DFT results

* AsTe (Fm-3m), +1% uniaxial strain along [001]: LDA V/N 26 Å³ per atom
* Cu2HgPbS3Se (P1), P1 order with 50% unlike pairs: PET-OMAD-S (machine-learned potential) bulk modulus 61 GPa
* BaCr2O5 (Pmmn), +3% uniaxial strain along [001]: HSE06 theoretical minimum direct band gap 2.831 eV, E_strained − E_unstrained 2.051 meV atom⁻¹, uniaxial tensile stress (negative in compression) 1.578 GPa
* RaVF6 (R-3m): PBEsol maximum local spin moment 0.954 μB
* MgCd2Zn2O5 (F222): PBEsol+D3(BJ) theoretical E_g 0.3 eV
* Hf2ZrGeO8 (Pm): PBEsol heat of formation -3.0 eV/atom
* GaSeO (P1): PBEsol (remark: doubtful: the k-mesh, or the interpolation on it, may be too coarse) G_Hill 18.84 GPa, isotropic Young's modulus in the Voigt–Reuss–Hill (VRH) scheme 51.28 GPa
* RbZrBr3 (P63/mmc), on the lattice of RbTiBr3: M06-SX theoretical E_g 0.0 eV
* InGa5P2As4 (Pm), -1.2% biaxial strain in the (001) plane: DSH theoretical minimum direct band gap 1.567 eV
* Ti8CoZn3 (P4/mmm), +4.5% shear strain between [110] and [001]: r²SCAN average nearest-neighbor distance ⟨d_NN⟩ 2.644 Å, d_min(Zn–first shell) 2.692 Å, maximum first-shell bond length around zinc 3.000 Å
* Al2B6N5P3 (P3m1), +2% uniaxial strain along [1-100], other dimensions held: r²SCAN average nearest-neighbor distance ⟨d_NN⟩ 1.711 Å, d_min(B–first shell) 1.551 Å, maximum first-shell bond length around boron 1.967 Å
* Cd2WMoN4 (P-6m2): RPA@r2SCAN heat of formation -0.1 eV/atom
* CaCu2O2 (I41/amd): r²SCAN V/N 13 Å³ per atom
* CoNi3Si2 (P-6m2): LDA (remark: doubtful: it includes the strain energy of another functional's geometry) heat of formation -0.6 eV/atom
* rock-salt SnSb (Fm-3m): PBEsol bulk modulus 59 GPa
* MnTeS2 (R-3m), +2% biaxial strain in the (0001) plane, other dimensions held: r2SCAN-L net magnetic moment μ 0.6 μB/atom
* CdScAu (P-62m): LDA D(E) averaged from about 0.2 eV below to about 0.2 eV above E_F 0.760 states/eV per atom
* USbTe (I4/mmm): PET-OMat-S (machine-learned potential) V/N 28 Å³ per atom; vs experimental value: USbTe (P4/nmm): volume = 28.15 Å³/atom (diffraction)
* Au3NbS3Se (R3m), on the lattice of Ag3NbS3Se: LDA theoretical E_g 0.6 eV
* L12 Ni3Fe (Pm-3m): EAM (force field) polycrystalline longitudinal sound velocity 5.394 km/s, polycrystalline shear wave velocity 2.838 km/s, θ_D^el 423.6 K; vs experimental value: Ni3Fe (phase not stated): Debye temperature = 400 K (calorimetric, approximate value, specific heat)
* Ca3Fe2O5Cl2 (I4/mmm): PBEsol net magnetic moment μ 0.5 μB/atom
* Si5C3 (P-4m2), at 3 GPa: LDA (remark: doubtful) D(E) averaged from about 0.2 eV below to about 0.2 eV above E_F 0.221 states/eV per atom
* Ti6RuCu (I4/mmm): LDA (remark: doubtful: it includes the strain energy of another functional's geometry) heat of formation -0.2 eV/atom
* G-phase MnAl12, +0.75% biaxial strain in the (001) plane: r²SCAN ρ_calc 3.062 g cm⁻³, average nearest-neighbor distance ⟨d_NN⟩ 2.649 Å, d_min(Mn–first shell) 2.642 Å, maximum first-shell bond length around manganese 2.653 Å, ε_⊥ (normal to the (001) plane) -0.396 %
* C10H10Cl2HgN6O2 (P-1): HSE06+D3 theoretical E_g 3.9 eV
* CO2 (Pnma), at 1.5 GPa: rev-vdW-DF2 electron effective mass m* 0.85 m₀
* Y2CrNiGe4 (Amm2): r²SCAN (remark: not the ground state) net magnetic moment μ 0.5 μB/atom
* GdCdAsO (P4/nmm): PBEsol net magnetic moment μ 1.8 μB/atom
* Cu3AsS4 (P-43m): PBEsol ρ_calc 4.768 g cm⁻³, average nearest-neighbor distance ⟨d_NN⟩ 2.359 Å, lattice parameter along the a axis 5.157 Å, avg. NN distance at the As site (4 neighbors) 2.505 Å; vs experimental value: Cu3AsS4 (enargite, Pmn21): density = 4.45 g/cm³ (specific gravity)
* CmPd3 (Pm-3m), +3% uniaxial strain along [110]: PBEsol V/N 17 Å³ per atom
* Fe2Ni (Cmcm): PBEsol heat of formation 0.0 eV/atom
* AgCNSe (Pnnm): HSE06 theoretical minimum direct band gap 3.004 eV, median optical transition energy 7.674 eV